Computed values

Task: estimate the r²SCAN+D3(BJ) result for Al3B5Sb8 (P3m1).
Answer: volume 21.0 Å³ per atom

Task: estimate the DFT (PBEsol) result for GeSi2N4 (Pm).
Answer: mean electron mass 0.39 electron masses

Task: estimate the PBE+U result for Li2V4O11 (C2/m).
Answer: lattice constant a 15.11 Å, lattice constant b 3.567 Å, lattice constant c 9.056 Å and β of the conventional cell 124.8 °

Q: What does DFT (r2SCAN) give for Lu2Si2O7 (P21/m)?
A: The lowest optical phonon at the zone centre (negative if imaginary) is 84.10 cm⁻¹, the mean electronic relative permittivity is 3.165 and the long-wavelength refractive index (mean over directions) is 1.779.
Experiment gives Lu2Si2O7 (C2/m) a refractive index of 1.74 (Ce-doped).

Q: What does GFN1-xTB (tight binding) give for 24R-SiC (at 16 GPa)?
A: The volume is 10.5 Å³ per atom.
Experimentally, SiC (24-layer polytype, R3m) at ambient pressure has a volume of 10.37 Å³/atom (diffraction).

Task: estimate the DFT (r2SCAN) result for a two-dimensional crystal of GeSb2Se4 (remark: doubtful).
Answer: electron affinity 4.68 eV

Task: estimate the DFT (PBE) result for BaSrZr2O6 (Cmmm).
Answer: volume 14.7 Å³ per atom

Q: What does rSCAN give for Sb4S3Se3 (P2_1/m)?
A: The mean electron mass is 0.35 electron masses.

Task: estimate the DFT (r2SCAN) result for BaSnO2S (P4/mmm) (at 10 GPa).
Answer: density of states at the Fermi level 0.022 states/eV per atom

Q: What does DFT (PBEsol) give for W2MoSi6 (C222) (at 16 GPa)?
A: The longest distance from Mo to its first shell of neighbours is 2.617 Å and the change in volume is -5.903 %.

Q: What does DFT (PBE) give for Mg5Zn3O8 (R3m) (-0.5% biaxial strain in the (0001) plane)?
A: The theoretical smallest direct gap is 1.865 eV.

Q: What does rev-vdW-DF2 give for TiPt3Se8 (C2/m) (+2.4% biaxial strain in the (100) plane)?
A: The volume is 21.5 Å³ per atom.

Q: What does rSCAN give for SnC (Pnnm)?
A: The density of states within about 0.2 eV of the Fermi level is 0.081 states/eV per atom.

Task: estimate the WC result for BaPbH6 (R-3m) (at 16 GPa) (remark: doubtful: so small a gap may close between the k-points).
Answer: theoretical band gap 0.04 eV

Task: estimate the DFT (PBEsol) result for Mo2IrCo (P3m1).
Answer: density of states within about 0.2 eV of the Fermi level 0.964 states/eV per atom, mean Fermi velocity 3.518 10⁵ m/s, spin polarisation near the Fermi level -19.52 % and largest spin moment on one atom 0.717 μB

Task: estimate the PBEsol0 result for Pb2SSe (R-3m).
Answer: theoretical smallest direct gap 1.216 eV
As measured, PbS0.5Se0.5 (alloy, Fm-3m) has a band gap of 0.33 eV (300 K).